Computed values

At the GGA-PBEsol level, HfMoSi4C6 in Pmm2, #25 shows a formation energy of -0.02 eV per atom. At the HSE level, Mn3CuN in P-4m2, #115 shows a volume of 13.1 Å³ per atom. At the rVV10 level, GeTiS2Se2 in P3m1 shows a formation energy of -0.71 eV per atom. At the HSE level, Zn2Ge2P2SbAs in P1, #1 ((001)-plane biaxial strain: +2.4%) shows a theoretical band gap of 0.97 eV. At the GGA-PBEsol level, zircon-type YVO4 shows a mean lattice thermal conductivity at 300 K of 8.578 W/(m K), a lattice thermal conductivity across the c axis at 300 K of 7.550 W/(m K), a lattice thermal conductivity along the c axis at 300 K of 10.63 W/(m K) and a mean lattice thermal conductivity at 300 K with a single isotope of each element of 8.586 W/(m K). Measurements on YVO4 (I41/amd) find a thermal conductivity of 7 W/(m K) (single crystal, along a, undoped, approximate literature average), a thermal conductivity of 8.9 W/(m K) (in the basal plane, 295 K, quasi-one-dimensional flash method) and a thermal conductivity of 12.1 W/(m K) (along c, 295 K, quasi-one-dimensional flash method). At the PET-OMat-S (machine-learned potential) level, Sc2NbSiO7 in Cm, #8 (remark: without LO-TO splitting) shows a highest zone-center phonon frequency of 961 cm⁻¹. At the rVV10 level, CsCl-type FeSi shows a density of states within about 0.4 eV of the Fermi level of 0.489 states/eV per atom. At the optB88-vdW level, BaSrCaF6 in Imm2, #44 shows a volume of 16.9 Å³ per atom. According to PET-OMat-S (machine-learned potential), Ta3Pt2 in Fmmm, #69 has a volume of 17.2 Å³ per atom. At the r²SCAN level, In3Al2AsSb4 in R3m (at 1 GPa) shows a change in volume of -1.893 %. At the HISS+SOC level, HfMoTi2Si4 in Pm, #6 shows a theoretical band gap of 0.00 eV. According to DFT-LDA, MnFe3Au2C2 in Pm (remark: doubtful: it includes the strain energy of another functional's geometry) has a formation energy of 0.05 eV per atom. At the GGA-PBEsol level, RbNaMg2Bi2 in P4mm, #99 shows a shear modulus (Hill average) of 9.57 GPa, a Young's modulus (Hill average) of 24.30 GPa, an elastic constant C11 of 50.73 GPa, an elastic constant C12 of 6.06 GPa and an elastic constant C13 of 11.05 GPa. According to DFT-LDA, InB4P4Sb in I-4, #82 has a theoretical smallest direct gap of 1.455 eV. At the PBE0-1/3+SOC level, BiTeF in P63mc (remark: without LO-TO splitting) shows a highest zone-center phonon frequency of 218 cm⁻¹. According to SevenNet-l3i5 (machine-learned potential), Cs3RbAg2P2 in Pm, #6 has a volume of 36.0 Å³ per atom. According to N12, MgCdS2 in R-3m, #166 has a lowest optical phonon at the zone centre (negative if imaginary) of 62.18 cm⁻¹. At the r²SCAN level, YMn2Si2 in I4/mmm, #139 (in the ScMn2Si2 lattice) (remark: doubtful) shows a lowest optical phonon at the zone centre (negative if imaginary) of 196.7 cm⁻¹. According to GGA-PBEsol, Mg5Se2Te3 in R3m, #160 has a static dielectric constant of 7.9. According to GGA-PBEsol, CsKPdO2 in C2/m, #12 has a formation energy of -1.01 eV per atom. According to CHGNet 0.3.0+D3(BJ) (machine-learned potential), GaAlN2 in I-42d (+2.4% biaxial strain in the (100) plane) has a volume of 11.1 Å³ per atom. According to PET-MAD-S 1.6 (machine-learned potential), AgRhCuSi in F-43m, #216 has a lowest optical phonon at the zone centre (negative if imaginary) of 142.8 cm⁻¹. At the SevenNet-l3i5 (machine-learned potential) level, Mg3Te2Se in Immm, #71 (remark: without LO-TO splitting) shows a highest zone-center phonon frequency of 201 cm⁻¹. At the PET-OMat-S (machine-learned potential) level, In4AlGaN6 in Pm, #6 (under uniaxial strain of +2% in the [100] direction) shows a volume of 14.4 Å³ per atom. According to r²SCAN, YP5 in P21/m, #11 (+1.6% strain along the [010] axis, no transverse cell relaxation) has an energy relative to the unstrained cell of 2.838 meV/atom and a uniaxial stress, positive in tension of 2.749 GPa. According to HISS+SOC, Cu2HgSiSe4 in I-42m, #121 ((001)-plane biaxial strain: -4.5%) has a theoretical smallest direct gap of 1.760 eV, an energy relative to the unstrained cell of 26.08 meV/atom and a mean in-plane stress, positive in tension of -4.301 GPa. According to HSEsol, Sc3ZnAl2 in P4/mmm, #123 ((110)-plane biaxial strain: -1.5%) has a theoretical band gap of 0.00 eV. At the Tersoff (force field) level, β-cristobalite SiO2 in I-42d, #122 ((110)-plane biaxial strain: +4.5%) shows a volume of 16.4 Å³ per atom. In the lab, unstrained SiO2 (P3221) shows a volume of 12.58 Å³/atom (298 K, diffraction). At the PBEsol+SOC level, Y2Co2RhSi in C2/m, #12 shows a density of states within about 0.2 eV of the Fermi level of 0.812 states/eV per atom. At the r²SCAN level, InGa2P3 in I-4m2, #119 ((001)-plane biaxial strain: -1.5%) shows an energy relative to the unstrained cell of 4.142 meV/atom and a mean in-plane stress, positive in tension of -2.010 GPa. According to r²SCAN, Sr2AuP in Fm-3m has a theoretical band gap of 0.83 eV. At the HSE level, L10 MnPd ((001)-plane biaxial strain: +0.5%) shows a volume of 15.5 Å³ per atom. Experiment gives unstrained MnPd (P4/mmm) a volume of 14.84 Å³/atom (diffraction).